{"formula": "BaTm2O4 (barium thulium oxide)", "sg": "P-6", "xc": "HSE", "remark": "4f levels left out", "calculated band gap [eV]": 4.01}
{"formula": "Y2Ca2As2SeS", "sg": "I4/mmm", "xc": "r2SCAN+rVV10", "formation energy per atom [eV per atom]": -2.07}
{"formula": "Ta6Zn3LaBa8O27", "sg": "P-31m", "xc": "r²SCAN", "D_calc [g cm⁻³]": 7.98, "signed distance to the hull of all other phases (positive above) [meV atom⁻¹]": 39, "E_coh [eV per atom]": 6.41, "N(EF) [per eV per atom]": 0.23}
{"formula": "CuTi11O24 (copper titanium oxide)", "sg": "C222", "xc": "r2SCAN+U", "remark": "the magnetic order is undecided", "net spin moment [μ_B/atom]": 0.03}
{"formula": "BiTiRuO6", "sg": "P312", "case": "(0001) surface", "xc": "r²SCAN", "remark": "may be polar", "surface formation energy [J m-2]": 1.20}
{"formula": "SiC (silicon carbide)", "sg": "P6_3mc", "xc": "HSE06+D3", "calculated smallest direct band-gap energy Eg,dir [eV]": 4.59, "D_calc [g cm⁻³]": 3.31, "signed distance to the hull of all other phases (positive above) [meV atom⁻¹]": -351, "experiment": "SiC (cubic, F-43m): smallest direct gap 6.0 eV (300 K); SiC (phase not stated): density 3160 kg/m³ (293 K, high purity)"}
{"formula": "vysotskite (palladium sulfide)", "sg": "P4_2/m", "xc": "r2SCANh", "volume [Å^3/atom]": 17.3, "experiment": "volume 17.08 Å³/atom (diffraction)"}
{"formula": "Rb2BaCr2O8 (rubidium barium chromium oxide)", "sg": "R-3m", "xc": "HSE", "calculated band gap [eV]": 4.46}
{"formula": "GaAsO4 (gallium arsenate)", "sg": "Imma", "xc": "HSE", "net spin moment [μ_B/atom]": 0.00}
{"formula": "Th3Ni3Sb4 (thorium nickel antimonide)", "sg": "I-43d", "case": "(110) slab", "xc": "RPBE", "CH adsorption energy using the revised PBE functional of Hammer, Hansen and Nørskov [eV]": 1.45}
{"formula": "BaPdPtIn2", "sg": "P4/nmm", "case": "(112) surface", "xc": "r²SCAN", "work function φ [eV]": 3.40}
{"formula": "(001) Zn12Cd17Rh27V6Ge surface", "sg": "Fmm2", "xc": "the study of adsorption in HSE06 (starting from r2SCAN's structures)", "remark": "on one of two sides that nearly tie", "energy of adsorption of CO from the Heyd–Scuseria–Ernzerhof (HSE06) functional [eV]": -0.09, "HSE06 adsorption energy of H relative to that of CO [eV]": -0.01}
{"formula": "AlMgYGeO6", "sg": "C2", "xc": "HSE", "calculated band gap [eV]": 5.41}
{"formula": "Ti2NbO3 (titanium niobium oxide)", "sg": "P4/mmm", "xc": "r²SCAN", "bulk modulus B [GPa]": 236}
{"formula": "(110) L21 InMnPd2 surface", "xc": "r²SCAN", "work function φ [eV]": 4.43}
{"formula": "Nb6V2O7 (niobium vanadium oxide)", "sg": "Fm-3m", "xc": "r2SCAN, with the LDA for the positron", "defect-free positron lifetime τ_bulk [ps]": 110}